Simulation summary

- Rh3SbS6 in R3, rhombohedral: DFT (r2SCAN) elastic shear modulus 44 GPa, modulus of elasticity 117 GPa
- AgBi4Cu3O4Se4 in P-42m, tetragonal: r²SCAN+rVV10 elastic shear modulus 34 GPa, modulus of elasticity 90 GPa
- CdZr4N6 in C2/m, monoclinic: DFT-PBEsol elastic shear modulus 100 GPa, modulus of elasticity 252 GPa
- AgCuSiTe3 in Cc, monoclinic: DFT (r2SCAN) elastic shear modulus 21 GPa, modulus of elasticity 55 GPa
- Li4ZnGa2 in R-3m, rhombohedral: DFT (r2SCAN) elastic shear modulus 36.6 GPa, modulus of elasticity 85.6 GPa
- Ta5Sb2As in I4/mcm, tetragonal: r²SCAN+rVV10 elastic shear modulus 68 GPa, modulus of elasticity 182 GPa
- NaCl-type HgSe: DFT (r2SCAN) elastic shear modulus 17 GPa, modulus of elasticity 48 GPa [experimental value: HgSe (F-43m): shear modulus 14.8 GPa (isotropic average of measured elastic constants)]
- CuPtF4 in P-1: r²SCAN+U elastic shear modulus 20 GPa, modulus of elasticity 53 GPa